Within r2SCAN, Cu7P (Fm-3m) is found to have a mean density of states in a window of roughly ±0.2 eV centred on EF of 0.294 states/eV per atom.

Within HSE06, Sc3CoIn2 (P4/mmm) is found to have a second-order elastic constant C13 of 59.50 GPa, a second-order elastic constant C33 of 114.5 GPa, a second-order elastic constant C44 of 73.18 GPa, a highest spin moment of any atom of 1.807 μB, a VRH Poisson's ratio of 0.237 and a longitudinal wave velocity of the polycrystalline aggregate of 5.050 km/s.

Cs2NaFeCl6 double perovskite (Fm-3m) was studied in PBEsol, where its magnetic moment per atom equals 0.5 μB/atom.

Within r2SCAN+rVV10, Rh2Ni3 (I4/mmm) is found to have a mean density of states in a window of roughly ±0.2 eV centred on EF of 0.951 states/eV per atom, a spin polarisation in the vicinity of the Fermi level of -57.07 % and a highest spin moment of any atom of 0.938 μB.

LiCa2NS (P4/mmm) was studied in PBEsol+D3, where its formation energy equals -1.6 eV/atom.

SrLaYAg (P4mm) (on the lattice of CaLaYAg) was studied in r2SCAN, where its bulk resistivity × MFP, c direction equals 29.11 10⁻¹⁶ Ω m².

Within MACE-MPA-0 (machine-learned potential), D03 Fe3Ge ((110) plane strained biaxially by +3%) is found to have a frequency of the lowest Γ-point optical mode (negative values denote imaginary frequencies) of 170.8 cm⁻¹.

Within DSH, Zn5S4Te (I-4m2) is found to have a theoretical smallest direct gap of 2.611 eV.

Within PET-OMAD-S+D3(BJ) (machine-learned potential), Mg3AsBr3 (Pm) (remark: doubtful: it relaxed to a cell whose proportions differ from the given one's by over 8%) is found to have a cell volume per atom of 28 Å³ per atom.

Within MACE-MPA-0 (machine-learned potential), PdNiSb (F-43m) is found to have a second-order elastic constant C11 of 133.4 GPa, a second-order elastic constant C12 of 100.5 GPa and a second-order elastic constant C44 of -6.28 GPa.

CaZrN2 (R-3m) ((0001) plane strained biaxially by -0.5%) was studied in AM05, where its cell volume per atom equals 13 Å³ per atom.

Within PBEsol, In3GaS6 (R3) is found to have a me* of 0.07 m_e.

Within LDA, Rb2PdClF2Br (Amm2) is found to have a cell volume per atom of 23 Å³ per atom.

Measurements on BeO (P63mc) find a volume of 6.90 Å³/atom (diffraction). BeO (P63/m) was studied in PET-OMAD-S (machine-learned potential), where its cell volume per atom equals 8 Å³ per atom.

AlGaV2O8 (Cm) was studied in WC (remark: doubtful), where its direction-averaged hole mass mh (harmonic mean) equals 3.135 m_e.

Within LDA, In2S3 (C2/m) ((001) in-plane biaxial strain of +3%, no out-of-plane cell relaxation) is found to have a strain energy of 14.76 meV atom⁻¹ and a mean in-plane normal stress in the tension-positive convention of 3.268 GPa.